formula  space group  system  theory  result  measured
ordered Hg0.75Zn0.25Se  I-42m  -  HISS  calculated smallest direct gap 0.745 eV; hole mass (harmonic mean over directions) 0.146 m_e  -
KZrNO5  C2/c  -  HSE06  calculated smallest direct gap 4.615 eV  -
InGa4Sb5  I-4m2  -  HSEsol  calculated smallest direct gap 0.477 eV  -
BaTiF6  R-3m  -  HSE06  calculated smallest direct gap 6.841 eV  -
Sc2InYN4  Cmmm  -  DD-r²SCANH  calculated smallest direct gap 1.785 eV  -
ordered AlAs0.8Sb0.2  I-4m2  uniaxial strain ∥ [001]: +1%  DD-RSH-CAM  calculated smallest direct gap 1.924 eV  -
ScInPbCl6  P312  -  PBEsol  calculated smallest direct gap 2.883 eV  -
vacancy-ordered double perovskite Cs2ZrBr6  Fm-3m  -  DD-r²SCANH+SOC  calculated smallest direct gap 5.281 eV  Cs2ZrBr6 (Fm-3m): optical gap = 3.76 eV (nanostructure, UV-visible absorption onset)
MgHg4SeTe4  Imm2  -  HSE06  calculated smallest direct gap 0.405 eV  -
O1-NiO2  P-3m1  +3% shear strain between [11-20] and [0001]  RS-DDH  calculated smallest direct gap 2.518 eV  -
Cd2SnSiP4  I-4  -  HSE06  calculated smallest direct gap 1.961 eV  -
TlGaSSe  C2/m  -  evGW0@PBEsol  calculated smallest direct gap 1.444 eV  -
1T-TiS2  -  +1.12% [11-20]/[1-100] shear strain  HISS  calculated smallest direct gap 1.485 eV  -
Ca2NCl  P63/mmc  -  GW (G₀W₀@PBE)  calculated smallest direct gap 3.830 eV  -
InScAl2Sb4  I-4  -  HISS  calculated smallest direct gap 1.927 eV; hole mass (harmonic mean over directions) 0.433 m_e  -
ScSeCl  F-43m  -  DD-r²SCANH  calculated smallest direct gap 2.487 eV; median energy of the optical transitions 5.047 eV  -
Sr2CdI6  P-31m  -  MGGAC  calculated smallest direct gap 3.675 eV  -
Zn2PbSeS3  Cm  -  HSE06  calculated smallest direct gap 1.504 eV; hole mass (harmonic mean over directions) 0.363 m_e  -
BaAs2B2O7  R32  -  r²SCAN  calculated smallest direct gap 4.693 eV  -
Ca2Ti2SnSiO10  C2  +2.25% biaxial strain in the (010) plane, other dimensions held  HSE06  calculated smallest direct gap 4.372 eV; energy relative to the unstrained cell 9.291 meV/atom; mean in-plane stress, positive in tension 5.072 GPa  -
Be2Zn4Se4STe  P1  -  DD-r²SCANH  calculated smallest direct gap 3.199 eV  -
AlB3N4  P-43m  -1.5% [110] uniaxial strain, lateral dimensions fixed  HSE06  calculated smallest direct gap 4.853 eV  -
GaAl2As3  C222  -  PBEsol  calculated smallest direct gap 1.244 eV  -
InGa2BAs4  Pm  -  HSE06  calculated smallest direct gap 0.397 eV; hole mass (harmonic mean over directions) 0.103 m_e  -